First-principles data

| Crystal | Symmetry | Case | Method | Result | expt. |
|---|---|---|---|---|---|
| Bi2SeTe2 | - | 2D sheet, bilayer, 180° twist, Te on top of Se | r2SCAN+D3(BJ) | unit cell dimension a 4.290 Å; mean NN distance 3.016 Å; thickness excluding van der Waals radii 18.67 Å; distance between the centres of the two layers 11.25 Å | - |
| GaInTe2 | - | 2D sheet, parallel bilayer, Te-on-Ga stacking | PBE+D3(BJ) | unit cell dimension a 4.182 Å; mean NN distance 2.690 Å; thickness excluding van der Waals radii 13.84 Å; distance between the centres of the two layers 8.518 Å | - |
| GaInS2 | - | 2D sheet | PBE+D3(BJ) | unit cell dimension a 3.729 Å; mean NN distance 2.446 Å; thickness excluding van der Waals radii 4.942 Å | - |
| FeNi2Pd | Pmm2 | - | DFT-PBEsol | unit cell dimension a 3.604 Å; b 3.629 Å; length of lattice vector c 7.207 Å; ρ 9.853 g/cc; mean NN distance 2.497 Å; average nearest-neighbor distance around Pd (CN = 12) 2.589 Å | - |
| Cd3HgSe2Te2 | P3m1 | - | DFT-PBEsol | unit cell dimension a 4.454 Å; length of lattice vector c 14.59 Å; ρ 6.302 g/cc; mean NN distance 2.690 Å; average nearest-neighbor distance around Se (CN = 4) 2.675 Å | - |
| S2Zr | - | 2D sheet, 2L, θ = 0°, S aligned over a deeper S atom | PBE+D3(BJ) | unit cell dimension a 3.635 Å; mean NN distance 2.557 Å; thickness excluding van der Waals radii 8.662 Å; distance between the centres of the two layers 5.741 Å | - |
| HfN2Ta | P-6m2 | - | DFT-PBE | unit cell dimension a 3.043 Å; length of lattice vector c 5.573 Å; ρ 14.40 g/cc; mean NN distance 2.228 Å; average nearest-neighbor distance around Hf (CN = 6) 2.271 Å | - |
| Br2Fe | - | 2D sheet, two monolayers stacked with a 180° twist, bromine above deeper-lying bromine | rev-vdW-DF2 | unit cell dimension a 3.670 Å; mean NN distance 2.602 Å; thickness excluding van der Waals radii 9.284 Å; distance between the centres of the two layers 6.262 Å | - |
| ferroelectric LiO3Ta | R3c | - | DFT-PBEsol | unit cell dimension a 5.128 Å; length of lattice vector c 13.74 Å; ρ 7.512 g/cc; mean NN distance 1.935 Å; average nearest-neighbor distance around Ta (CN = 6) 1.984 Å | a = 5.153, c = 13.78 Å (rhombohedral perovskite), density = 7450 kg/m³ (single crystal, trigonal 3m) |
| BiSbSe2Te | - | sheet, two layers, turned 180°, Se over Te | PBE+D3(BJ) | unit cell dimension a 4.141 Å; mean NN distance 2.898 Å; thickness excluding van der Waals radii 17.05 Å; distance between the centres of the two layers 9.812 Å | - |
| As2GaIn | Pmc2_1 | - | DFT-PBEsol | unit cell dimension a 4.131 Å; b 7.188 Å; length of lattice vector c 6.821 Å; ρ 5.483 g/cc; mean NN distance 2.496 Å; average nearest-neighbor distance around Ga (CN = 4) 2.467 Å | - |
| Al2PbGeI2 | - | sheet, two layers, turned 180°, I over Al | PBE+D3(BJ) | unit cell dimension a 3.998 Å; mean NN distance 2.828 Å; thickness excluding van der Waals radii 20.66 Å; distance between the centres of the two layers 12.03 Å | - |
| Al2NP | P3m1 | - | DFT-PBE | unit cell dimension a 3.486 Å; length of lattice vector c 5.797 Å; ρ 2.694 g/cc; mean NN distance 2.037 Å; average nearest-neighbor distance for aluminum atoms 1.989 Å | - |
| NW | P6_3/mmc | - | DFT-PBEsol | unit cell dimension a 2.826 Å; length of lattice vector c 5.764 Å; ρ 16.48 g/cc; mean NN distance 2.177 Å; average nearest-neighbor distance around W (CN = 6) 2.177 Å | NW (hexagonal, P-6m2): density = 15940 kg/m³ |
| TeO3 | R-3c | - | DFT-PBEsol | unit cell dimension a 4.965 Å; length of lattice vector c 13.13 Å; ρ 6.241 g/cc; mean NN distance 1.934 Å; average nearest-neighbor distance around Te (CN = 6) 1.934 Å | a = 4.9, c = 13.02 Å (powder X-ray diffraction), density = 5.07 g/cm³ |
| InGaSb2 | C222 | - | DFT-r2SCAN | unit cell dimension a 3.161 Å; b 8.025 Å; length of lattice vector c 8.064 Å; ρ 6.949 g/cc; mean NN distance 2.904 Å; average nearest-neighbor distance around In (CN = 6) 3.090 Å | - |
| NbS2 | - | 2D sheet | PBE+D3(BJ) | unit cell dimension a 3.310 Å; mean NN distance 2.471 Å; thickness excluding van der Waals radii 3.133 Å | - |
| GeSb2Se4 | - | 2D sheet | rev-vdW-DF2 | unit cell dimension a 3.988 Å; mean NN distance 2.785 Å; thickness excluding van der Waals radii 10.53 Å | - |
| Sn2GeSiO8 | Pm | - | DFT-PBEsol | unit cell dimension a 4.506 Å; b 3.012 Å; length of lattice vector c 9.164 Å; ρ 6.224 g/cc; mean NN distance 1.904 Å; β angle of the conventional unit cell 90.45 degrees | - |
| BiSbS3 | - | sheet, two layers, turned 180°, S over Bi | PBE+D3(BJ) | unit cell dimension a 3.937 Å; mean NN distance 2.734 Å; thickness excluding van der Waals radii 15.79 Å; distance between the centres of the two layers 9.225 Å | - |
| K2PtS2 | Immm | - | DFT (LDA) | unit cell dimension a 3.583 Å; b 6.865 Å; length of lattice vector c 9.170 Å; ρ 4.968 g/cc; mean NN distance 2.673 Å; average nearest-neighbor distance around S (CN = 2) 2.344 Å | a = 3.59, b = 7.08, c = 9.37 Å (diffraction, on the paper's own axes) |
| I2Mg | - | 2D sheet, 2L, θ = 0°, I aligned over a deeper I atom | PBE+D3(BJ) | unit cell dimension a 4.124 Å; mean NN distance 2.913 Å; thickness excluding van der Waals radii 10.21 Å; distance between the centres of the two layers 6.849 Å | - |
| Pb2Pt3STe | R3m | - | DFT-PBE | unit cell dimension a 6.310 Å; length of lattice vector c 14.51 Å; ρ 11.54 g/cc; mean NN distance 2.563 Å; average nearest-neighbor distance around Pb (CN = 6) 3.090 Å | - |
| Bi2Na2S3Se | Imm2 | - | DFT-PBE | unit cell dimension a 5.725 Å; b 5.795 Å; length of lattice vector c 11.95 Å; ρ 5.354 g/cc; mean NN distance 2.838 Å; average nearest-neighbor distance around Bi (CN = 6) 2.874 Å | - |